First-principles data

| Crystal | Space group | Case | Theory | Result | experimental value |
|---|---|---|---|---|---|
| In2SeS | P-6m2 | neutral interstitial sulfur, cell size N_atoms = 32 | PBE+D3(BJ) | computed widest gap near the Fermi level 0.558 eV; computed gap between filled and empty levels 0.558 eV | - |
| LuGaO3 | C2/m | neutral interstitial gallium, cell size N_atoms = 30 | DFT-r2SCAN | computed widest gap near the Fermi level 1.713 eV; computed gap between filled and empty levels 0.000 eV | - |
| Mg3Zn5S8 | Pm | neutral sulfur-site vacancy (site 6 of 8), cell size N_atoms = 32 | DFT (LDA) | computed widest gap near the Fermi level 1.579 eV; computed gap between filled and empty levels 1.579 eV | - |
| HfZrO4 | P-4m2 | neutral Hf vacancy, 24-atom cell | PBE0@PBE | computed widest gap near the Fermi level 3.201 eV; computed gap between filled and empty levels 2.106 eV; net spin moment of the cell 4 μB; largest spin moment on one atom 0.409 μB | - |
| Cd2MgZnS3Te | Pm | neutral cadmium-site vacancy (next to 3 S and 1 Te), cell size N_atoms = 32 | DFT-PBEsol | computed widest gap near the Fermi level 1.387 eV; computed gap between filled and empty levels 0.000 eV | - |
| AlGaN2 | P3m1 | neutral antisite nitrogen on the aluminum sublattice, cell size N_atoms = 36 | DFT-r2SCAN | computed widest gap near the Fermi level 1.248 eV; computed gap between filled and empty levels 1.248 eV | - |
| B1 MgO | - | - | PBEsol+D3 | computed widest gap near the Fermi level 4.780 eV; computed gap between filled and empty levels 4.780 eV | band gap = 7.8 eV (direct) |
| tetragonal BaTiO3 | P4mm | neutral O vacancy (next to 1 Ti), 30-atom cell | DFT-r2SCAN | computed widest gap near the Fermi level 2.256 eV; computed gap between filled and empty levels 0.000 eV | undoped BaTiO3 (P4mm): band gap = 3.2 eV |